compound	space group	system	theory	remark	result	experiment
IrZr	No. 11	Mössbauer signal from 193Ir nuclei	r2SCAN meta-GGA	-	Ir Mössbauer ΔE<sub>Q</sub> 1.27 mm/s; electric field gradient V<sub>zz</sub> at Ir 8.10 ×10²¹ V/m²; Ir quadrupolar asymmetry parameter η<sub>Q</sub> 0.31	-
Ti3CoIr2	P4/mmm	-	r2SCAN meta-GGA	-	magnitude of the Ir quadrupole coupling constant 25.6 MHz; highest Ir NQR frequency 12.8 MHz	-
AuNiSi<sub>2</sub>	No. 164	-	r2SCAN meta-GGA	-	electric field gradient V<sub>zz</sub> at Au -30.9 ×10²¹ V/m²; Au quadrupolar asymmetry parameter η<sub>Q</sub> 0.00	-
Pt<sub>3</sub>PdTa	No. 15	-	r2SCAN meta-GGA	-	Ta quadrupolar asymmetry parameter η<sub>Q</sub> 0.36	-
strontium titanium trioxide	No. 11	n-type conduction	HSE06 + spin-orbit coupling	The electrons are so heavy that they may hop rather than move in bands, which the calculation assumes	max. power factor/τ (T = 300 K) 8.6 ×10¹⁰ W/(m K² s); max. power factor/τ (T = 600 K) 13 ×10¹⁰ W/(m K² s); max. power factor/τ (T = 900 K) 15 ×10¹⁰ W/(m K² s)	-
LaRhIrAs2	P4/nmm	193Ir Mössbauer spectrum	r2SCAN meta-GGA	-	Ir Mössbauer ΔE<sub>Q</sub> -0.74 mm/s; electric field gradient V<sub>zz</sub> at Ir -4.81 ×10²¹ V/m²; Ir quadrupolar asymmetry parameter η<sub>Q</sub> 0.00	-
Ag2CdSnSe2S2	Fmm2	-	GW (G₀W₀@r2SCAN)	-	calculated smallest valence-to-conduction band separation at the same k-point 0.97 eV; calculated electronic band gap E<sub>g</sub> with SOC included 0.96 eV; calculated smallest same-k valence-to-conduction gap with SOC 0.96 eV	-
Ta<sub>3</sub>NaO<sub>8</sub>	No. 72	W<sub>Ta</sub> center, 8j site at (0.24, 0.26, 0)	DD-RSH-CAM	-	(0/−) CTL above the VBM 4.43 eV; (0/−) CTL below the CBM 0.79 eV	-
IrRb<sub>3</sub>Cs<sub>2</sub>O<sub>6</sub>	No. 12	-	r2SCAN meta-GGA	-	DOS(E<sub>F</sub>) (with SOC) 0.27 per eV per atom	-
SrTiO<sub>3</sub> (110) with a Bi<sub>2</sub>SiO<sub>5</sub> (110) overlayer	-	-	r2SCAN+rVV10 with HSE06 band edges	this method missed its lab check	VBO (Bi<sub>2</sub>SiO<sub>5</sub> − SrTiO<sub>3</sub>) 0.05 eV; CBO (Bi<sub>2</sub>SiO<sub>5</sub> − SrTiO<sub>3</sub>) 0.37 eV	-
orthorhombic arsenic anhydride	-	W<sub>As</sub> center, Wyckoff position 4a (0.12, 0.65, 0.9)	r2SCAN with HSE06 band edges	further charges may be stable	(+/0) CTL above the VBM 2.90 eV; (+/0) CTL below the CBM 0.86 eV	-
Ca<sub>5</sub>Si<sub>2</sub>O<sub>11</sub>C	No. 14	V<sub>O</sub> center, Wyckoff position 4e at (0.03, 0.15, 0.62)	r2SCAN with HSE06 band edges	further charges may be stable	(2+/+) CTL above the VBM 3.27 eV; (2+/+) CTL below the CBM 3.13 eV	-
RhCa<sub>2</sub>SrO<sub>5</sub>	No. 71	-	HSE06 hybrid DFT	-	calculated band gap 1.63 eV	-
Pt<sub>2</sub>Y<sub>6</sub>AsSe<sub>3</sub>	No. 12	-	r2SCAN meta-GGA	-	DOS(E<sub>F</sub>) (with SOC) 0.30 per eV per atom	-
Zn<sub>2</sub>YCeAs<sub>2</sub>O<sub>2</sub>	No. 99	-	r2SCAN meta-GGA	-	VBM-referenced center of mass of the occupied Ce 5d partial DOS -5.10 eV; VBM-referenced center of mass of the occupied Ce 4f partial DOS -0.58 eV; VBM-referenced center of mass of the occupied Y 4d partial DOS -5.15 eV	-
Sr2GdO4	Pbam	-	r2SCAN meta-GGA	-	magnon stiffness constant D 108 meV Å²; exchange stiffness constant A<sub>ex</sub> 2.3 pJ/m	-
CdHg<sub>2</sub>S<sub>3</sub>	No. 36	-	r2SCAN+rVV10 and r2SCAN	-	m<sub>pol</sub> (holes) 1.1 mₑ	-
spinel cadmium iron oxide	No. 227	-	r2SCAN + spin-orbit coupling	-	Fe orbital moment for magnetization along the a axis 0.016 μ_B; orbital moment μ<sub>L</sub> of Fe for b-axis magnetisation 0.016 μ_B	-
double perovskite NbDySr<sub>2</sub>O<sub>6</sub>	-	W<sub>Nb</sub> center, in the growth regime where the defect forms most readily	r2SCAN with HSE06 band edges	-	defect formation energy ΔH<sub>D</sub>,q (q = +1, E<sub>F</sub> = E<sub>V</sub>) -3.68 eV; defect formation energy ΔH<sub>D</sub>,q (q = 0, E<sub>F</sub> = E<sub>V</sub>) 0.48 eV; defect formation energy ΔH<sub>D</sub>,q (q = -1, E<sub>F</sub> = E<sub>V</sub>) 5.08 eV	-
Ca<sub>3</sub>CoC<sub>3</sub>N<sub>3</sub>	No. 176	at T = 300 K	r2SCAN meta-GGA	-	median phonon mean free path for heat conduction 15 nm; median relaxation time of heat-carrying phonons 4.2 ps	-
Sc<sub>2</sub>GeAt<sub>2</sub>	No. 166	-	r2SCAN+rVV10 shifted to the HSE06 gap	-	direct optical absorption coefficient α at λ = 589 nm 28 per μm	-
La<sub>4</sub>SiO<sub>8</sub>	No. 62	Al<sub>Si</sub> center, in the growth regime where the defect forms most readily	r2SCAN with HSE06 band edges	further charges may be stable	formation energy with the Fermi level at midgap -0.55 eV	-
PtFe<sub>2</sub>	No. 12	-	r2SCAN + spin-orbit coupling	-	Pt orbital moment for magnetization along [2 0 −3] 0.091 μ_B; orbital contribution to the Pt magnetic moment with spins oriented along [0.62 0 1] 0.095 μ_B	-
zinc monosulfide	No. 156	n-type conduction	r2SCAN + spin-orbit coupling	-	max. power factor/τ (T = 300 K) 1.8 ×10¹⁰ W/(m K² s); max. power factor/τ (T = 600 K) 4.6 ×10¹⁰ W/(m K² s); max. power factor/τ (T = 900 K) 7.9 ×10¹⁰ W/(m K² s)	-
orthorhombic tungstia	No. 60	Mo<sub>W</sub> center, in the growth regime where the defect forms most readily	r2SCAN with HSE06 band edges	-	formation energy with the Fermi level at midgap 0.08 eV	-
CaGe4O9	C2	Ge vacancy, site 4c at 0.22 0.29 0.32	r2SCAN with HSE06 band edges	further charges may be stable	no-phonon line energy for hole trapping by the defect in charge state -1 2.84 eV; E<sub>rel</sub> (h⁺ capture at q = -1) 1.84 eV; mean energy of the phonons coupled to hole capture by a centre of charge -1 39 meV; S (Huang–Rhys, lower bound) for h⁺ capture at q = -1 47.5; classical energy barrier for hole capture by multiphonon emission at charge -1 0.14 eV; peak emission energy E<sub>em</sub> for hole capture at charge -1 (if radiative) 1.00 eV	-
Co2RuIr	I-4m2	193Ir Mössbauer spectrum	r2SCAN meta-GGA	-	Ir Mössbauer ΔE<sub>Q</sub> -0.43 mm/s; electric field gradient V<sub>zz</sub> at Ir -2.78 ×10²¹ V/m²; Ir quadrupolar asymmetry parameter η<sub>Q</sub> 0.00	-
hcp thulium	No. 194	-	PBE0	4f moments left out	magnetization M 0.68 Bohr magnetons per atom	saturation moment per atom = 7.14 μB (low-temperature saturation magnetization)
Sr2AuSi2	C2/m	197Au Mössbauer spectrum	r2SCAN meta-GGA	-	Au Mössbauer ΔE<sub>Q</sub> 5.14 mm/s; electric field gradient V<sub>zz</sub> at Au 48.5 ×10²¹ V/m²; Au quadrupolar asymmetry parameter η<sub>Q</sub> 0.04	-
magnesium carbodiimide	No. 166	at T = 600 K	r2SCAN meta-GGA	-	median phonon mean free path for heat conduction 10 nm; median relaxation time of heat-carrying phonons 1.9 ps	-
tin(II) oxide carbodiimide	No. 56	n-type conduction	r2SCAN + spin-orbit coupling	-	(S²σ/τ)_max at T = 600 K subject to abs(S) ≥ 100 μV/K 21 ×10¹⁰ W/(m K² s)	-
MgCoNi14	Amm2	-	r2SCAN + spin-orbit coupling	-	MAE per unit volume 0.10 MJ/m³; magnetocrystalline anisotropy (MCA) 0.0074 meV per magnetic atom; μ₀H_a 0.34 T; magnetic hardness parameter 0.47; upper bound on (BH)_max 115 kJ/m³	-